Simulation summary

Calculations on Sb₃(AsN₂)(N₃)₈ (P-1, no. 2) with r2SCAN+rVV10 yield a calculated smallest direct gap of 1.57 eV.
With r²SCAN, we obtain for Nd3YSe6 (R3) a bulk modulus B0 of 59 GPa.
With r²SCAN, we obtain for the (101) surface of VNi14Si (P4/mmm) (remark: on the VNi7 side of (101), N next to V, H to Ni) an EFS(NH₃ dissociation, adjacent fragments, r²SCAN) of -1.33 eV.
With r²SCAN, we obtain for Hf₃B₄N (P6₃/mmc, no. 194) a mean atomic volume of 10 Å³/atom.
Calculations on the (001) facet of Pa₂SnO₆ (protactinium tin oxide) (P-1, no. 2) with r²SCAN yield an ionization potential (IP) of 5.4 eV.
With r²SCAN, we obtain for rhombohedral double perovskite Ba₂BiSbO₆ a volumetric mass density of 7.41 g/cc, an E_compound − E_competing phases of -42 meV/atom and a cohesive energy Ec of 4.83 eV atom⁻¹.
With the study of doping limits (r2SCAN+rVV10, against HSE06's band edges), we obtain for ordered Bi₂Se₁.₅S₁.₅ (Pmc2₁, no. 26) an upper limit of the Fermi level under n-type doping, measured down from the CBM of 0.08 eV and a p-type doping limit above the VBM of 0.35 eV.
With HSE06, we obtain for SrNdGaO4 (Pnma) (remark: 4f levels left out) a calculated smallest direct gap of 4.88 eV and a calculated band gap in the presence of spin-orbit coupling of 4.87 eV.
With BEEF-vdW, we obtain for an interstitial H atom in intermetallic ErScNi (Pnma, no. 62) (remark: 4f moments left out) a H binding energy (one added atom) of 0.55 eV, a V(host + one H atom) − V(host) of 2.2 Å³ and a H-induced change in net cell magnetic moment (one atom added) of 0.00 μB.
Calculations on AlWO4 (C2/m) with r²SCAN yield an energy gain on self-trapping of an excess electron of 0.42 eV and an energy of the self-trapped electron level below the conduction band edge of 1.07 eV.
With HSE06, we obtain for Zn₂ZrON₂ (P6₃mc, no. 186) a mean atomic volume of 12 Å³/atom.
With r2SCAN+rVV10, we obtain for EuW₁₈S₃₅ (europium tungsten sulfide) (P3m1, no. 156) a mean atomic volume of 18 Å³/atom.
With r2SCAN+rVV10, against HSE06's band edges, we obtain for an interstitial H atom in LiAg₃HfTe₄ (lithium silver hafnium telluride) (P-43m, no. 215) an EC − ED of 1.76 eV, an acceptor ionization energy ΔEA from the valence band edge of 0.58 eV, an ionization energy of the deepest defect level, measured from the nearer band edge of 0.58 eV and a formation energy of interstitial H⁺ with the Fermi level at the valence band maximum of 1.29 eV.
Calculations on Hf₂TiO₆ (hafnium titanium oxide) (P2₁2₁2₁, no. 19) with HSE06 yield a calculated energy gap of 5.1 eV.
With r²SCAN, we obtain for intermetallic TiPdPtAl₇ (I4mm, no. 107) a mean atomic volume of 16 Å³/atom.
Calculations on Ca₂GdO₃ (calcium gadolinium oxide) (P-3m1, no. 164) with r²SCAN yield a maximum on-site magnetic moment of 6.96 μB, a magnetization of 0.00 T, an unsigned degree of spin polarisation at EF of 0.00 % and an energy gain of the FM state over the most stable alternative spin configuration of -34 meV per magnetic atom.
Calculations on Zr₅N₆ (zirconium nitride) (C2/m, no. 12) with r²SCAN yield a volumetric mass density of 6.26 g/cc, an E_compound − E_competing phases of 16 meV/atom, a cohesive energy Ec of 7.04 eV atom⁻¹ and a N(EF) of 0.32 per eV per atom.
Calculations on the (001) facet of Sr₂In₂Ta₃O₁₀ (strontium indium tantalum oxide) (I4/mmm, no. 139) with r2SCAN+rVV10 yield a vacuum work function of 3.2 eV.
With PBE0, we obtain for Sr2CaWO6 (P21/c) a mean atomic volume of 14 Å³/atom. Experimentally, it has a volume of 13.84 Å³/atom (293 K, diffraction).
With r²SCAN, we obtain for GdTiTaO₆ (gadolinium titanium tantalum oxide) (P2₁2₁2₁, no. 19) a surface energy weighted by Wulff facet area fractions of 1.19 J m⁻², a proportion of the equilibrium particle surface occupied by the dominant facet type of 43 %, a flatness of the Wulff polyhedron of 1.07, a Wulff shape elongation of 1.05, a sphericity of the Wulff shape of 0.90 and a formation energy of a 5 nm nanoparticle of -3.340 eV atom⁻¹.
With r²SCAN, we obtain for intermetallic La₂FeIr₃ (R-3m, no. 166) a surface energy weighted by Wulff facet area fractions of 1.51 J m⁻², a proportion of the equilibrium particle surface occupied by the dominant facet type of 22 %, a flatness of the Wulff polyhedron of 1.01, a Wulff shape elongation of 1, a sphericity of the Wulff shape of 0.97 and a formation energy of a 5 nm nanoparticle of -0.419 eV atom⁻¹.
Calculations on CaRh2ZnP (P4/nmm) with r²SCAN yield a bulk modulus B0 of 135 GPa.
Calculations on interstitial He in MgTi8O6 (P2/m) with r²SCAN yield a He binding energy (one added atom) of -0.69 eV, a V(host + one He atom) − V(host) of 3.3 Å³ and a He-induced change in net cell magnetic moment (one atom added) of 0.00 μB.
Calculations on an interstitial H atom in Ga₃Al₄SbAs₆ (R3, no. 146) with r2SCAN, against HSE06's band edges yield an EC − ED of 1.24 eV, an ionization energy of the deepest defect level, measured from the nearer band edge of 0.74 eV, an acceptor ionization energy ΔEA from the valence band edge of 0.74 eV and a formation energy of interstitial H⁺ with the Fermi level at the valence band maximum of 1.21 eV.
With r2SCAN+rVV10, we obtain for PbBi₂Sc₂SnO₁₂ (Cmm2, no. 35) a net spin moment of 0.0 μB/atom.
With r²SCAN, we obtain for the MgHf(BO₃)₂(10-17) surface (R-3, no. 148) a surface energy γ of 1.0 J m⁻².
Calculations on the (210) facet of MgAlGe (magnesium aluminum germanide) (Pnma, no. 62) with r²SCAN yield a surface energy γ of 0.6 J m⁻².
Calculations on Ba2ZrSe4 (I4/mmm) with HSE06 yield a calculated energy gap of 0.9 eV.
Calculations on Pb₂Ti₃O₈ (lead titanium oxide) (C2/m, no. 12) with r²SCAN yield a calculated energy gap of 2.0 eV.
Calculations on Ba₃Sc₂O₅I₂ (I4/mmm, no. 139) with r²SCAN yield a mean atomic volume of 22 Å³/atom.
With r2SCAN+rVV10, we obtain for La₄Si₂PO₈Cl (Pnma, no. 62) an enthalpy of formation of -3.3 eV atom⁻¹.
With r²SCAN, we obtain for the (010) surface of Zr3TeO8 (Pca21) a surface energy γ of 0.1 J m⁻².